First-principles data

r2SCAN+rVV10 predicts that LuOBr [P4/nmm] has a formation energy of -3.2 eV per atom.

r2SCAN gives intermetallic Y2MgCu2 [P4/mbm] a formation energy of -0.2 eV per atom.

r2SCAN predicts that the lithium magnesium silicide Li2MgSi [F-43m] (spin polarization neglected) has a formation energy of -0.3 eV per atom.

r2SCAN predicts that the lithium dysprosium selenide LiDySe2 [R-3m] has a formation energy of -2.0 eV per atom.

r2SCAN gives intermetallic ReMn2Rh3 [P4/mmm] a formation energy of -0.3 eV per atom.

r2SCAN gives the strontium aluminum phosphide Sr3AlP3 [Pnma] a formation energy of -1.2 eV per atom.

PBE gives intermetallic BaAu [Cmcm] a formation energy of -0.7 eV per atom.

r2SCAN+rVV10 gives Ca2MgO2Br2 [P21/m] a formation energy of -2.6 eV per atom.

r2SCAN+rVV10 predicts that the calcium bismuth fluoride Ca2BiF [P21/c] has a formation energy of -2.3 eV per atom.

PBE predicts that marcasite-type RuSb2 [Pnnm] has a formation energy of -0.2 eV per atom. Experimentally, it has a formation enthalpy of -50.39 kJ/mol (powder, high-temperature direct synthesis calorimetry).

r2SCAN predicts that intermetallic Pd2HfAl [P63/mmc] (spin polarization neglected) has a formation energy of -0.8 eV per atom.

PBE predicts that Lu2In [P63/mmc] has a formation energy of -0.3 eV per atom.

r2SCAN predicts that NiGa [P213] has a formation energy of -0.4 eV per atom. In experiments on NiGa (B2, Pm-3m), the formation enthalpy is -91 kJ/mol.

rev-vdW-DF2 predicts that Ca2Ti2O5Cl2 [I4/mmm] has a formation energy of -3.1 eV per atom.

r2SCAN predicts that YAlF6 [R-3m] has a formation energy of -4.0 eV per atom.

r2SCAN+rVV10 gives the actinium sulfide AcS [P-6m2] a formation energy of -2.1 eV per atom.

r2SCAN+rVV10 predicts that the mercury beryllium fluoride Hg2BeF6 [I-42m] has a formation energy of -2.2 eV per atom.

r2SCAN+rVV10 predicts that the radium uranium oxide RaUO4 [P-1] has a formation energy of -3.3 eV per atom.

r2SCAN predicts that ZnIn2Te2O10 [P42/mnm] has a formation energy of -1.4 eV per atom.

r2SCAN predicts that intermetallic LiPdZn [Cmmm] has a formation energy of -0.5 eV per atom.

PBE predicts that Ni2Pt6Al [P-31m] has a formation energy of -0.3 eV per atom.

r2SCAN+rVV10 gives TlBiO2 [P21/m] a formation energy of -1.1 eV per atom.

r2SCAN predicts that the cobalt nickel phosphide CoNiP [Pnma] has a formation energy of -0.5 eV per atom.

r2SCAN+rVV10 predicts that the potassium copper antimonide K2CuSb [Cmcm] has a formation energy of -0.4 eV per atom.

r2SCAN gives NdPO4 [I41/amd] a formation energy of -3.2 eV per atom. Experimentally, NdPO4 (monazite, P21/c) has a formation enthalpy of -1965 kJ/mol (powder, 298.15 K, high temperature drop solution calorimetry).

r2SCAN+rVV10 predicts that tetragonal LiBO2 has a formation energy of -2.6 eV per atom. In experiments on LiBO2 (P21/c), the formation enthalpy is -1032.2 kJ/mol (298.15 K).

r2SCAN+rVV10 predicts that the lithium magnesium technetium oxide Li3MgTcO6 [C2] has a formation energy of -2.1 eV per atom.

r2SCAN predicts that the potassium zinc beryllium oxide K2Zn2BeO4 [Cc] has a formation energy of -1.8 eV per atom.

r2SCAN+rVV10 gives CrSiO5 [Cmc21] a formation energy of -2.2 eV per atom.

r2SCAN+rVV10 predicts that BaAg4S3 [P-1] has a formation energy of -0.7 eV per atom.

r2SCAN gives YZrPd2 [Pmmn] a formation energy of -0.8 eV per atom.

optB86b-vdW predicts that TlSbF6 [R-3] has a formation energy of -2.3 eV per atom.